Sr2SbSnAs [P-1], Se substituting for As, 1 in 6
functional: HSE06 hybrid DFT
energy of substitution: -0.85 eV

Mg2GeSi2O8 [#12], neutral Mg-site vacancy, supercell of 26 atoms
functional: HLE17
remark: doubtful
calculated maximum gap around the Fermi energy: 2.002 eV

Zr6Sn2O [P4/mnc], neutral Sn vacancy, 36-atom cell, from the pure elements
functional: HSE06 hybrid DFT
remark: doubtful: it includes the strain energy of another functional's geometry
ΔE_f: 4.31 eV

ScRu4Sn3 [I4/mmm], (100) surface, 6.7 Å film
functional: DFT (PBEsol)
calculated E_gap: 0.00 eV

MnBiAsO5 [#2], Al atom occupying a Mn lattice site, on 1 of 4 sublattice sites
functional: r2SCAN meta-GGA
energy of substitution: -0.90 eV

Ti4AuIn3 (110) [#123], thickness t = 10.4 Å
functional: HISS
remark: doubtful: it includes the strain energy of another functional's geometry
surface energy: 1.53 J m⁻²

Rb2LiInF6 [#225], Ca atom occupying a Rb lattice site, on 1 of 8 sublattice sites
functional: HSE06 hybrid DFT
calculated maximum gap around the Fermi energy: 5.136 eV
calculated energy of the lowest unoccupied state relative to the highest occupied state: 1.594 eV
cell spin magnetic moment: 1 μ_B
maximum site-projected spin moment: 0.211 μ_B

frankdicksonite (BaF2)
functional: HSE06 hybrid DFT
atomic volume: 19.9 Å³ per atom
expt.: volume 19.86 Å³/atom (diffraction)

Sc2PBi (11-20) [#166], thickness t = 7.6 Å
functional: BEEF-vdW
work function φ: 4.27 eV

Ca2Pt3Cu [#166], Co atom occupying a Cu lattice site, on 1 of 4 sublattice sites
functional: r2SCAN+rVV10
electronic density of states near the Fermi level (within about 0.4 eV): 0.482 states/eV per atom
spin polarization near E_F: -4.74 %
cell spin magnetic moment: 2.172 μ_B
maximum site-projected spin moment: 1.970 μ_B

Fe3Al, (10-10) film, about 9 Å thick ({10-10} on the underlying hexagonal axes), with Ru for the outermost Fe
functional: DFT-LDA
work function φ: 4.81 eV

ZrTaC2 [#166], neutral B interstitial, 32-atom supercell, elemental reference states
functional: DFT-LDA
remark: doubtful: it includes the strain energy of another functional's geometry
ΔE_f: 2.40 eV

ScAuAg, slab model of the (100) surface, approximately 9 Å thick
functional: DFT (PBEsol)
work function φ: 3.91 eV

CaScTaIr2 (100) [#119], thickness t = 8.7 Å
functional: r2SCAN+rVV10
calculated E_gap: 0.00 eV

HfTa2NbC4 [Pmm2], Zr substituting for Ta (site 2 of 2), 1 in 8
functional: HSE06 hybrid DFT
electronic density of states near the Fermi level (within about 0.4 eV): 0.263 states/eV per atom

FeCoAl [#156]
functional: PBEsol+DMFT
largest screened d-shell local moment in the paramagnetic phase: 2.423 μ_B
largest instantaneous d-shell magnetic moment: 2.676 μ_B